Computed values

At the HSE06 level, NaTlS2 in R-3m shows a theoretical direct band gap of 1.722 eV.
According to PET-OMat-S (machine-learned potential), cubic CoPd7 in Fm-3m, #225 has a longitudinal wave speed cL in a polycrystal of 4.492 km s⁻¹, a transverse sound velocity vt of the polycrystalline aggregate of 2.157 km s⁻¹ and a Debye temperature from elastic constants of 293.6 K.
According to HSE06, orthorhombic RuGa2 in Fddd, #70 (under 1.5 GPa pressure) has a lowest optical phonon frequency at Γ (imaginary shown as negative) of 78.69 cm-1.
At the PBEsol level, orthorhombic Cu2GeTe3 in Imm2, #44 (remark: metallic, and in good metals electrons carry most of the heat; the lattice part leaves out scattering by electrons, so may be too high) shows a PBEsol+SOC carrier thermal conductivity LσT at 300 K of 9.800 W m-1 K-1, a lowest optical phonon frequency at Γ (imaginary shown as negative) of 46.13 cm-1, a κl,avg (300 K) of 9.467 W m-1 K-1 and a direction-averaged lattice contribution to the thermal conductivity at 300 K with every element isotopically pure of 9.712 W m-1 K-1. In the lab, Cu2GeTe3 (phase not stated) shows a thermal conductivity of 13 W/(m K) (polycrystal, 298 K).
At the GFN1-xTB (tight binding) level, orthorhombic WGe5C6 in C222, #21 (remark: without LO-TO splitting) shows a maximum zone-center phonon frequency (no LO-TO splitting) of 689 cm-1.
At the r²SCAN level, tetragonal Sc3Mn2Pd in P4/mmm, #123 shows a volume of 18.7 Å3/atom.
At the RS-DDH level, KLaZr2O6 in Imm2 shows a theoretical band gap of 5.70 eV.
At the PBEsol level, trigonal HfV2C2N in P3m1, #156 shows a lowest optical phonon frequency at Γ (imaginary shown as negative) of 128.6 cm-1.
At the r²SCAN level, orthorhombic TaMoNiPt in Pmmm, #47 shows a density of states within about 0.2 eV of the Fermi energy of 0.709 states/eV per atom and a mean carrier speed at the Fermi energy of 3.824 10⁵ m/s.
At the r²SCAN level, orthorhombic ordered Cd0.25Zn0.75Te in Pmm2, #25 shows a volume of 30.1 Å3/atom.
According to PBEsol, RbLiWO4 in I-4 has an ε(0) of 5.7.
According to r²SCAN, monoclinic CaH4Se2Br2 in C2/m, #12 has an effective mass of electrons of 0.80 m₀.
According to DD-RSH-CAM+SOC, rhombohedral Lu2Sc3AgSe8 in R3m, #160 has a theoretical direct band gap of 2.583 eV.
According to PBEsol, tetragonal La3RuZn2 in P4/mmm, #123 (under biaxial strain of -2.4% in the (001) plane, other dimensions fixed) (remark: without LO-TO splitting) has a maximum zone-center phonon frequency (no LO-TO splitting) of 144 cm-1.
According to HSE12, orthorhombic RuB2 in Pmmn, #59 (under biaxial strain of +1% in the (010) plane, other dimensions fixed) has a density of states within about 0.2 eV of the Fermi energy of 0.106 states/eV per atom.
According to r2SCAN+D3(BJ), rhombohedral SrBi2TiO6 in R3, #146 (under 4 GPa pressure) has a volume of 14.0 Å3/atom.
According to WC, rhombohedral ScAlO3 in R-3c, #167 has an effective mass of electrons of 2.16 m₀.
According to B3LYP, rhombohedral BeHgMg2S4 in R3m, #160 has a lowest optical phonon frequency at Γ (imaginary shown as negative) of 34.91 cm-1.
At the PBEsol level, orthorhombic NaYSeTe in I2_12_12_1, #24 (remark: doubtful: it relaxed to a cell whose proportions differ from the given one's by over 8%) shows a lowest optical phonon frequency at Γ (imaginary shown as negative) of 52.03 cm-1, an average high-frequency dielectric constant of 6.286 and an orientationally averaged refractive index in the long-wavelength limit of 2.507.
At the rev-vdW-DF2 level, monoclinic LuTaO4 in C2/m, #12 shows a theoretical direct band gap of 4.212 eV.
According to BLYP, hexagonal-diamond Ge in P6_3/mmc, #194 has a volume of 25.7 Å3/atom. In the lab, Ge (Fd-3m) shows a volume of 22.64 Å³/atom (298 K, diffraction).
At the HSE06 level, cubic Nb2MoRu in Fm-3m, #225 (remark: without LO-TO splitting) shows a maximum zone-center phonon frequency (no LO-TO splitting) of 243 cm-1.
At the PBEsol level, sinoite (Si2N2O) (shear strain of +3.38% between the [001] and [100] directions) shows a lowest optical phonon frequency at Γ (imaginary shown as negative) of 177.6 cm-1, an average high-frequency dielectric constant of 3.408 and an orientationally averaged refractive index in the long-wavelength limit of 1.846. In the lab, unstrained Si2N2O (Cmc21) shows a refractive index of 1.74 (at 589 nm, least principal value).
According to PBEsol, CdGaAlSSe3 in P1 (-1% biaxial strain in the (001) plane) (remark: without LO-TO splitting) has a maximum zone-center phonon frequency (no LO-TO splitting) of 415 cm-1.
At the PBEsol level, tetragonal BaGa4Si3 in P4/mmm, #123 shows a volume of 19.9 Å3/atom.
At the PBEsol level, rhombohedral ordered In0.2Ga0.6Al0.2N in R3m, #160 (ε_biax = +0.8% in the (0001) plane) shows a theoretical direct band gap of 0.766 eV.
At the LDA level, FeGe2 in I4/mcm (-1.6% uniaxial strain along [001]) shows a density of states within about 0.2 eV of the Fermi energy of 0.526 states/eV per atom, a DOS spin polarization near EF of -25.85 %, a maximum site-projected spin moment of 1.167 μB, a strain-induced change in total energy of 2.971 meV per atom and an axial stress under uniaxial loading (tensile positive) of -4.599 GPa. Experimentally, unstrained FeGe2 (tetragonal Al2Cu type, I4/mcm) has an ordered moment of 1.2 μB (for Fe).
According to HSE06, W3Mn in Fm-3m has a density of states within about 0.2 eV of the Fermi energy of 0.544 states/eV per atom, a DOS spin polarization near EF of 21.73 %, a Voigt–Reuss–Hill shear modulus of 92.48 GPa, a Hill Young's modulus EH of 245.5 GPa, a second-order elastic constant C11 of 338.6 GPa and a second-order elastic constant C12 of 186.1 GPa.
According to r²SCAN, orthorhombic MgYGaO4 in Imma, #74 has a D_calc of 4.867 g/cm3, an average distance from each atom to its closest neighbor of 1.973 Å, a lattice constant a of 6.132 Å, a unit-cell parameter b of 6.348 Å, a c lattice constant of 8.657 Å and an average nearest-neighbor distance at the 6-coordinate Y site of 2.226 Å.
According to LAK, MgO2 in Pa-3 has a volume of 9.4 Å3/atom.
According to PBEsol, trigonal Y2Zn6In in P-3m1, #164 has a lowest optical phonon frequency at Γ (imaginary shown as negative) of 85.99 cm-1.
At the HSE06 level, tetragonal LuSbTe in I4/mmm, #139 shows a ΔEf of -1.12 eV per atom.